Calculated properties

As measured, Au2S (Pn-3m) at ambient pressure has a volume of 21.09 Å³/atom (diffraction).
Q: What does PET-OMAD-S+D3(BJ) (machine-learned potential) give for gold(I) sulfide [Pn-3m, No. 224] (at 2 gigapascals)?
A: The volume is 22.7 A^3/atom.

Q: What does PET-OMat-S (machine-learned potential) give for the Y-Co-Zn compound YCo2Zn [R3m, No. 160]?
A: The bulk modulus B0 is 88 GPa.